{"formula": "rock-salt LaP", "sg": "Fm-3m", "case": "on the r2SCAN+rVV10 structure", "xc": "HSE06 hybrid DFT", "calculated band gap Eg [eV]": 0.1}
{"formula": "AuTeI", "sg": "P21/c", "case": "on the r2SCAN+rVV10 structure", "xc": "QSGW with the vertex", "calculated band gap Eg [eV]": 1.6, "measured": "optical gap 0.9 eV (approximate value, spectral reflectance)"}
{"formula": "TlAgTe2", "sg": "I-4m2", "case": "on the r2SCAN+rVV10 structure", "xc": "HISS", "calculated band gap Eg [eV]": 0.0, "measured": "TlAgTe2 (phase not stated): band gap 0.6 eV"}
{"formula": "tetragonal MnGeP2 (manganese germanium diphosphide)", "sg": "#122", "xc": "revPBE+D3", "remark": "D3 may have made this false", "calculated band gap Eg [eV]": 0.3}
{"formula": "Rb2TeI6", "sg": "Fm-3m", "case": "on the r2SCAN+rVV10 structure", "xc": "G₀W₀@r²SCAN, plus r²SCAN's shift by spin-orbit coupling", "calculated band gap Eg [eV]": 1.9, "measured": "Rb2TeI6 (P4/mnc): optical gap 1.46 eV (300 K, diffuse reflectance)"}
{"formula": "wurtzite-stannite copper zinc silicon sulfide", "xc": "HSE06 hybrid DFT", "calculated band gap Eg [eV]": 2.6, "measured": "band gap 2.94 eV (orthorhombic, wurtzite-derived)"}
{"formula": "monoclinic GeK4P4S12", "sg": "#15", "case": "lattice parameters and atomic positions from r2SCAN+rVV10", "xc": "PBE0", "calculated band gap Eg [eV]": 3.9, "measured": "GeK4P4S12 (monoclinic): band gap 3.0 eV (single crystal)"}
{"formula": "scheelite-type lead molybdate", "xc": "r2SCAN meta-GGA", "calculated band gap Eg [eV]": 3.0}
{"formula": "sulvanite Cu3VS4", "sg": "P-43m", "case": "on the r2SCAN structure", "xc": "B3LYP", "calculated band gap Eg [eV]": 2.4, "measured": "optical gap 1.3 eV (at an unstated temperature, by infrared absorption)"}
{"formula": "cubic KH (potassium hydride)", "sg": "#225", "xc": "r²SCANh", "calculated band gap Eg [eV]": 4.5}
{"formula": "spinel cobalt(II,III) oxide", "xc": "PBE0", "calculated band gap Eg [eV]": 4.2}
{"formula": "2H-WSe2", "sg": "P63/mmc", "case": "on the r2SCAN+rVV10 structure", "xc": "r²SCAN with its own U and V", "calculated band gap Eg [eV]": 1.4, "measured": "band gap 1.3 eV (2H, time-resolved ARPES)"}